Computed values

Q: What does DFT (PBE) give for VLaI5O16 [P2_1/c]?
A: The spin moment per V atom is 0.65 μB.

Q: What does DFT (PBEsol) give for MoPt2-type Pt2V?
A: The formation enthalpy is -0.58 eV per atom.
Measurements on Pt2V (Immm) find a formation enthalpy of -111.6 kJ/mol (direct synthesis calorimetry at 1473 K).

Q: What does r2SCAN0 give for ZnTe (remark: without LO-TO splitting)?
A: The ω_max(Γ) is 179 cm-1.
When ZnTe (F-43m) is measured, the highest zone-centre phonon is 176.8 cm⁻¹ (inelastic neutron scattering at room temperature).

Task: estimate the r2SCAN+rVV10 result for Th3P4-type Hf3N4.
Answer: bulk elastic modulus 234 GPa
In the lab, it shows a bulk modulus of 227 GPa (powder, compression measurements).

Task: estimate the LAK result for pyrite-type OsS2 [Pa-3].
Answer: a 5.696 Å
Experiment gives OsS2 (Pa-3) a = 5.619 Å (pyrite).

Q: What does PBE0 give for SrGa2O4 [P21/c]?
A: The computed lowest direct bandgap is 5.65 eV.

Task: estimate the MS2 result for antifluorite Mg2Si.
Answer: isotropic shear modulus 51.1 GPa, isotropic modulus of elasticity E 120 GPa, aggregate Poisson's ratio 0.170, stiffness matrix element C11 129 GPa, stiffness matrix element C12 26.1 GPa and stiffness matrix element C13 26.1 GPa
In the lab, it shows a shear modulus of 47.6 GPa (Voigt average from measured stiffnesses), a Young's modulus of 120 GPa (antifluorite), a Poisson's ratio of 0.18, a C11 of 121 GPa and a C12 of 22 GPa (single crystal, 298 K, adiabatic).

Task: estimate the DFT-LDA result for β-GeS2.
Answer: a 6.619 Å, b-axis lattice constant 15.979 Å, lattice parameter c 10.953 Å and β 91.05 degrees
In the lab, it shows a = 6.695, b = 16.037, c = 11.423 Å (monoclinic layered, single crystal, 300 K, single-crystal X-ray diffraction, on the paper's own axes).

Task: estimate the r2SCANh result for Re2P [Pnma].
Answer: average volume per atom 13.5 Å³/atom
Experiment gives it a volume of 13.62 Å³/atom (diffraction).

Task: estimate the optB86b-vdW result for YB4 [P4/mbm].
Answer: formation enthalpy -0.63 eV per atom
Experimentally, YB4 (P4/mbm) has a formation enthalpy of -261.7 kJ/mol (UB4 type, 298 K, reaction calorimetry with Pt).

Q: What does r2SCAN+rVV10 give for Cs2Sb [Pnma]?
A: The computed lowest direct bandgap is 0.70 eV.

Task: estimate the r2SCANh result for orthorhombic CoHoO3 (r2SCAN+U relaxed structure) (remark: 4f levels left out).
Answer: computed lowest direct bandgap 2.51 eV

Task: estimate the BLYP result for double perovskite Cs2NaFeCl6 [Fm-3m] (remark: the highest of several).
Answer: LO phonon frequency at Γ 242 cm-1

Task: estimate the r2SCAN+rVV10 result for CsCl-type PdSc.
Answer: average volume per atom 17.7 Å³/atom
Measurements on PdSc (Pm-3m) find a volume of 17.69 Å³/atom (diffraction).

Q: What does RPBE give for LiV3O8 [P21/m]?
A: The a is 7.219 Å, the b-axis lattice constant is 3.592 Å, the lattice parameter c is 12.054 Å and the β is 104.80 degrees.

Task: estimate the DFT (r2SCAN) result for LaOBr [P4/nmm].
Answer: average volume per atom 21.9 Å³/atom
In experiments on it, the volume is 21.31 Å³/atom (diffraction).

Task: estimate the vdW-DF-cx result for KSbSe2 [P-1].
Answer: computed lowest direct bandgap 1.35 eV

Q: What does MACE-MPA-0 (a learned potential that was trained on PBE), at its own relaxed structure and not DFT's give for B2S3-I?
A: The average volume per atom is 24.8 Å³/atom.
Experiment gives it a volume of 20.04 Å³/atom (diffraction).

Task: estimate the DFT (PBE) result for stannite Cu2ZnGeSe4 [I-42m].
Answer: a 5.656 Å and lattice parameter c 11.296 Å
In experiments on Cu2ZnGeSe4 (I-42m), a = 5.61, c = 11.047 Å (stannite, 300 K).

Task: estimate the PBEsol+U, on the crystal relaxed again in that, with a U of 3.9 eV on Mn result for rock-salt MnO.
Answer: highest zone-centre mode frequency (LO/TO splitting included) 513 cm-1 and LO phonon frequency at Γ 513 cm-1
In experiments on it, the zone-centre LO phonon is 570 cm⁻¹ (reflectance).

Task: estimate the r2SCAN0 result for Ca4PrO(BO3)3 [Cm].
Answer: average volume per atom 12.7 Å³/atom
Experiment gives it a volume of 13.05 Å³/atom (296 K, diffraction).

Task: estimate the hybrid DFT (HSE06) result for demicheleite-(Br) (BiSBr).
Answer: computed lowest direct bandgap 2.85 eV
Experiment gives BiSBr (Pnma) a smallest direct gap of 2.25 eV (nanostructure, optical absorption).

Task: estimate the vdW-DF-cx result for alpha-USi2.
Answer: formation enthalpy -0.32 eV per atom
As measured, it has a formation enthalpy of -0.451 eV/atom (direct-reaction calorimetry).

Q: What does r2SCAN+D4 give for alpha-InCl [P2_13]?
A: The formation enthalpy is -1.01 eV per atom.
When it is measured, the formation enthalpy is -44.5 kcal/mol (298 K).